Calculated properties

Formula  Space group  System  Method  Remark  Result  measured
gamma-CuCl  -  (110)-oriented surface, 7.5 Å slab  DFT-HSE06  -  computed band-gap energy 3.07 eV  bulk CuCl (sphalerite, F-43m): band gap 3.4 eV (4.2 K, direct)
AlN  -  (101̄0)-oriented surface, 13.5 Å slab  DFT-PBE  -  EA 2.96 eV  AlN (P63mc): electron affinity 1.9 eV
monoclinic Ta₂Nb₄CN₂  C2  -  DFT-r2SCAN  -  electronic density of states near the Fermi level (within about 0.4 eV) 0.335 states/eV per atom; excess enthalpy over a mechanical mixture of P3̄1m Ta₆CN₂ and P3̄1m Nb₆CN₂ -3.658 meV atom⁻¹  -
trigonal ordered CuGa₀.₅Al₀.₅O₂  P3̄m1  (101̄0)-oriented surface, 5.0 Å slab  DFT-PBEsol  -  EA 3.99 eV  -
Y₃I₂Cl  -  two-dimensional (2D) nanosheet  MACE-MPA-0 (machine-learned potential)  -  enthalpy of formation -1.22 eV/atom  -
monoclinic ordered K₀.₂Na₀.₈Cl  C2/m  neutral missing Cl atom (site 1 of 3), supercell size: 30 atoms  rSCAN  -  computed widest band gap in the vicinity of the Fermi level 4.135 eV; computed HOMO-LUMO gap 0.392 eV  -
monoclinic ordered Zr₀.₂₅Ti₀.₇₅O₂  C2/m  -  MACE-MPA-0 (machine-learned potential)  -  V/N 11.3 A^3/atom  -
rhombohedral InGaZnO₄  R3m  -  optB88-vdW  -  computed widest band gap in the vicinity of the Fermi level 1.412 eV; computed HOMO-LUMO gap 1.412 eV  InGaZnO4 (R-3m): band gap 3.5 eV (single crystal)
rhombohedral ScVNO  R3m  -  DFT-PBEsol  doubtful  V/N 9.7 A^3/atom  -
trigonal YAgGe  P31m  -  DFT-PBE  -  electronic density of states near the Fermi level (within about 0.4 eV) 0.183 states/eV per atom  -
orthorhombic Ru₆Ga₅Al  Pmmm  -  DFT-PBE  -  compression modulus 204 GPa  -
orthorhombic ordered ZnSe₀.₂Te₀.₈  Imm2  (100)-oriented surface, 4.2 Å slab  DFT-PBEsol  -  surface formation energy 0.29 J m-2  -
As2Sb2SeTe2S3  -  sheet  PBEsol+D3(BJ)  doubtful  EA 5.03 eV  -
tetradymite-type Bi₂Se₂Te  -  two-dimensional (2D) nanosheet, 2L  PBEsol+D3(BJ)  -  computed smallest valence-to-conduction band gap at the same k-point 0.700 eV  bulk Bi2Se2Te (alloy, R-3m): band gap 0.25 eV (ARPES at 10-80 K)
tetragonal TiTaNb₂C₄  P4mm  (110)-oriented surface, 8.8 Å slab  DFT-r2SCAN  -  work function 3.55 eV  -
ThHg2  P63/mmc  -  PET-OMat-S (machine-learned potential)  -  V/N 26.2 A^3/atom  volume 25.12 Å³/atom (diffraction)
orthorhombic tridymite (SiO₂)  C222₁  (110)-oriented surface, 13.2 Å slab  DFT-PBE  -  surface formation energy 1.72 J m-2  SiO2 (phase not stated): mean surface energy 0.287 J/m² (surface free energy in vacuo)
orthorhombic ScNiSi  Pnma  -  DFT-PBE  -  unit-cell parameter a 6.433 angstrom; b-axis lattice constant 4.014 angstrom; c 6.960 angstrom; volumetric mass density 4.868 g cm⁻³; mean nearest-neighbor separation 2.482 angstrom; minimum distance between any two atoms 2.341 angstrom  a = 6.392 Å (powder, Guinier X-ray diffraction, on the paper's own axes)
tetragonal InP  I4̄m2  neutral P interstitial, 32-atom supercell at -1.5% equibiaxial strain parallel to (001), P-rich growth conditions  PBE+D3(BJ)  doubtful: it includes the strain energy of another functional's geometry  E_f 2.91 eV  -
C15 HfV₂  -  Hf-site Mn, 1-in-8 replacement  DFT-PBEsol  -  substitution energy E_sub 0.48 eV  -
orthorhombic MnWSi₂  Amm2  -  DFT-PBEsol  -  V/N 13.0 A^3/atom  -
In2GaTe3  P-3m1  neutral N interstitial, 24-atom cell  DFT-r2SCAN  -  largest displacement of a host atom 0.864 angstrom  -
CrFeSb2  P-3m1  (10-10) surface, 10.2 Å film  PET-OMat-S (machine-learned potential)  -  surface formation energy 1.02 J m-2  -
hexagonal NiAg  P6̄m2  (112̄0)-oriented surface, 6.8 Å slab  DFT-PBE  -  electronic density of states near the Fermi level (within about 0.2 eV) 1.173 states/eV per atom; max. atomic spin moment ms 0.613 μB  -